Computed values

Crystal  Space group  Case  Functional  Remark  Result  experiment
MoSi₈TaW₂  Pmmm, #47  -  GGA-PBEsol  -  elastic Debye temperature 616.1 K  -
HgSe₄SiTl₂  I4̄2m, #121  -  HSE  -  computed smallest direct gap 0.799 eV  -
B₂BaS₅Sr  P1, #1  -  r²SCAN  -  volume 26.9 Å³/atom  -
Ga₂Ge₃InLa₃Y₃  C2, #5  -  HSE  -  density of states within about 0.4 eV of the Fermi level 0.570 states/eV per atom; energy of mixing from LaYGaGe and LaYInGe in the Amm2 structure 5.183 meV/atom  -
Li3SbSe4  I-42m  on the lattice of Li3SbS4  B1WC  -  computed band gap 2.40 eV  -
Cl₄F₂Na₂Sn  C2/m, #12  -  r²SCAN  doubtful: the cell and its end members may not have kept one structure  energy of mixing from Na2SnF6 and Na2SnCl6 in the P-31m structure 15.18 meV/atom  -
α-SSn  Pnma, #62  -  r²SCAN  -  lattice constant a 11.34 Å; lattice constant b 3.955 Å; lattice constant c 4.550 Å; density 4.908 g/cm³; mean distance to the nearest neighbour 2.638 Å; shortest distance from Sn to its first shell of neighbours 2.638 Å  a = 11.32, b = 4.05, c = 4.242 Å (diffraction, on the paper's own axes), density 5.2 g/cm³ (herzenbergite, from X-ray cell)
Cu₂InPd  P4/mmm, #123  -  PET-OMAD-S (machine-learned potential)  -  elastic constant C44 64.14 GPa; Poisson's ratio (Hill average) 0.351; longitudinal speed of sound in a polycrystal 4.388 km/s; transverse speed of sound in a polycrystal 2.104 km/s; elastic Debye temperature 290.1 K  -
AgAu₂Zn  P4/mmm, #123  at 6 GPa  PET-MAD-S 1.6 (machine-learned potential)  without LO-TO splitting  highest zone-center phonon 188 cm-1  -
AlIrRuTa  Pmmm, #47  -  DFT-LDA  -  formation energy -0.60 eV/atom  -
Ca2Rh3  Immm  -  HSE  -  computed band gap 0.00 eV  -
Mg2Ni3As  R-3m  -  optB88-vdW  -  volume 13.8 Å³/atom  -